Computed values

We ran PBEsol on Mn2S4Ti [Cm, No. 8] and found that its volume per atom is 14.1 Å^3/atom.
When rock-salt indium(III) phosphide [Fm-3m, No. 225] is calculated with r²SCAN, the volume per atom is 20.7 Å^3/atom. Measurements on InP (F-43m) find a volume of 25.41 Å³/atom (diffraction).
We ran r²SCAN on Hf3In [P6_3/mmc, No. 194] and found that its volume per atom is 21.6 Å^3/atom.
We ran MACE-MPA-0+D3(BJ) (machine-learned potential) on GeSSe3Sn [P2_1/m, No. 11] and found that its volume per atom is 23.0 Å^3/atom.
We ran SevenNet-l3i5 (machine-learned potential) on M-type lutetium tantalate [C2/c, No. 15] and found that its volume per atom is 12.0 Å^3/atom. In the lab, LuTaO4 (P2/c) shows a volume of 11.92 Å³/atom (diffraction).
We ran HSE03 on Ag3CuLiZn4 [Imm2, No. 44] and found that its volume per atom is 15.3 Å^3/atom.
When La2Ni2Sn [P4/mbm, No. 127] is calculated with PET-OMat-S (machine-learned potential), the volume per atom is 22.5 Å^3/atom.
We ran PBEsol on Au5Cu6Ni [Cmmm, No. 65] and found that its volume per atom is 13.7 Å^3/atom.
When Hf3NiGe2 [Pnma] is calculated with r2SCAN+rVV10, the volume per atom is 17.5 Å^3/atom.
We ran MACE-MPA-0 (machine-learned potential) on As2Fe3PTi3 [P-6, No. 174] and found that its volume per atom is 13.1 Å^3/atom.
We ran MACE-MPA-0 (machine-learned potential) on Ca3SrZn [Cm, No. 8] and found that its volume per atom is 37.7 Å^3/atom.
When cotunnite hafnium dioxide is calculated with r2SCAN+rVV10, the volume per atom is 9.8 Å^3/atom. Experimentally, HfO2 (P21/c) has a volume of 11.53 Å³/atom (diffraction).
We ran MACE-MPA-0 (machine-learned potential) on La3CSb [Pm-3m] and found that its volume per atom is 27.0 Å^3/atom.
When Fr9BiSb2 [Immm] is calculated with r²SCAN, the volume per atom is 53.6 Å^3/atom.
When Ba8OS7 [P-3m1, No. 164] is calculated with r²SCAN, the volume per atom is 31.1 Å^3/atom.
When Ba2BiLi2Sb [P-6m2, No. 187] is calculated with HSE06, the volume per atom is 32.6 Å^3/atom.
We ran r²SCAN on Hg4Pd3Zr [I4/mmm, No. 139] and found that its volume per atom is 18.9 Å^3/atom.
When Al2Ga3N2PSb2 [Cm, No. 8] is calculated with r²SCAN, the volume per atom is 18.6 Å^3/atom.
We ran r²SCAN on D1a Ni4W and found that its volume per atom is 11.4 Å^3/atom. Measurements on Ni4W (I4/m) find a volume of 11.67 Å³/atom (diffraction).
When Hg3Te5Zn2 [I-4m2, No. 119] is calculated with PBEsol, the volume per atom is 31.7 Å^3/atom.
We ran PBEsol on KRhTe2 [P-3m1, No. 164] and found that its volume per atom is 27.5 Å^3/atom.
We ran PET-OMat-S (machine-learned potential) on Au2GaSrZn [I-4m2, No. 119] and found that its volume per atom is 22.3 Å^3/atom.
When copper(II) tantalate [P-1, No. 2] is calculated with HSE06 (remark: not the ground state), the volume per atom is 12.6 Å^3/atom.
When S6SeTeZn8 [Pm, No. 6] is calculated with PBEsol, the volume per atom is 20.6 Å^3/atom.
When BaCdO8S2 [P-1, No. 2] is calculated with r²SCAN, the volume per atom is 13.5 Å^3/atom.
When VB3 [C2/m] is calculated with HSE06, the volume per atom is 7.6 Å^3/atom.
When Sc2ZrIn [I4/mmm] is calculated with MACE-MPA-0 (machine-learned potential), the volume per atom is 22.7 Å^3/atom.
When Au8MoW3 [Imm2, No. 44] is calculated with r²SCAN, the volume per atom is 16.7 Å^3/atom.
When BaMgAu2Al2 [P-3m1] is calculated with PBEsol, the volume per atom is 22.6 Å^3/atom.
We ran r²SCAN on barium hexafluoroplumbate [R-3, No. 148] and found that its volume per atom is 15.0 Å^3/atom. Experiment gives BaPbF6 (R-3m) a volume of 15.08 Å³/atom (diffraction).
We ran PET-OMAD-S (machine-learned potential) on indium(III) antimonide [P4_2/mnm, No. 136] and found that its volume per atom is 36.6 Å^3/atom. In experiments on InSb (F-43m), the volume is 33.85 Å³/atom (diffraction).
We ran LDA on Ag2F4O2Ru [C2/m, No. 12] and found that its volume per atom is 12.3 Å^3/atom.